{"formula": "VW₃N₄", "sg": "Amm2", "xc": "PBEsol", "volume per atom [Å³/atom]": 9.7}
{"formula": "Na₂HfCl₄Br₂", "sg": "I4/m", "xc": "r²SCAN+D3(BJ)-ATM", "volume per atom [Å³/atom]": 27.9}
{"formula": "Pb2Ge7Si", "sg": "Imm2", "xc": "PBEsol", "volume per atom [Å³/atom]": 25.7}
{"formula": "LaNi₂In₂B", "sg": "P4/mmm", "xc": "HSE06", "volume per atom [Å³/atom]": 17.5}
{"formula": "ZrSi₂C₃", "sg": "Imm2", "xc": "r²SCAN-L", "volume per atom [Å³/atom]": 12.1}
{"formula": "TiVW", "sg": "P3m1", "xc": "TM", "volume per atom [Å³/atom]": 15.2}
{"formula": "tin tetrafluoride", "sg": "I4̄3m", "xc": "PET-OMat-S+D3(BJ) (machine-learned potential)", "volume per atom [Å³/atom]": 14.7, "experimental value": "SnF4 (I4/mmm): volume 13.01 Å³/atom (diffraction)"}
{"formula": "cobalt disilicide", "sg": "I4/mcm", "case": "under 3 GPa pressure", "xc": "SCAN+rVV10", "volume per atom [Å³/atom]": 11.5, "experimental value": "CoSi2 (Fm-3m) at ambient pressure: volume 12.87 Å³/atom (diffraction)"}
{"formula": "Lu4Pd3PtBi4", "sg": "P-43m", "xc": "PBEsol", "volume per atom [Å³/atom]": 23.6}
{"formula": "YScO₄", "sg": "Cm", "xc": "HSE06", "volume per atom [Å³/atom]": 11.7}
{"formula": "Hf₂N₂Se", "sg": "Immm", "xc": "PET-OMat-S (machine-learned potential)", "volume per atom [Å³/atom]": 17.7}
{"formula": "Ba₂AuO₄", "sg": "I4/mmm", "xc": "HSE06", "volume per atom [Å³/atom]": 16.2}
{"formula": "InGa₃P₂As₂", "sg": "P3m1", "case": "under 4 GPa pressure", "xc": "r2SCAN", "volume per atom [Å³/atom]": 21.8}
{"formula": "La₂Rh₃Al", "sg": "R3̄m", "xc": "PBEsol", "volume per atom [Å³/atom]": 18.6}
{"formula": "Li₂SrSiS₄", "sg": "I4̄2m", "xc": "optB86b-vdW", "volume per atom [Å³/atom]": 20.2}
{"formula": "CsNa₂SbO₄", "sg": "I4̄2m", "xc": "LDA", "volume per atom [Å³/atom]": 17.1}
{"formula": "Al₃GaC₂O₂", "sg": "Fmm2", "case": "+0.8% [010] uniaxial strain", "xc": "HSE06", "volume per atom [Å³/atom]": 11.4}
{"formula": "HgZn₃Se₃Te", "sg": "P3m1", "xc": "r²SCAN+rVV10", "volume per atom [Å³/atom]": 25.3}
{"formula": "Fe2Mn2Al", "sg": "R-3m", "xc": "HISS", "volume per atom [Å³/atom]": 15.2}
{"formula": "zinc tin arsenide", "sg": "R3m", "xc": "PBEsol", "volume per atom [Å³/atom]": 24.9, "experimental value": "ZnSnAs2 (I-42d): volume 25.04 Å³/atom (diffraction)"}
{"formula": "Hf2ZrS6", "sg": "Cm", "xc": "PBEsol", "volume per atom [Å³/atom]": 21.8}
{"formula": "Fe₃MnCo₂", "sg": "Cmmm", "xc": "PBEsol", "remark": "doubtful", "volume per atom [Å³/atom]": 10.3}
{"formula": "Lu2InGe", "sg": "Amm2", "xc": "r²SCAN+SOC", "volume per atom [Å³/atom]": 23.5}
{"formula": "HfTiSi", "sg": "P6̄2m", "xc": "r2SCAN", "volume per atom [Å³/atom]": 17.1}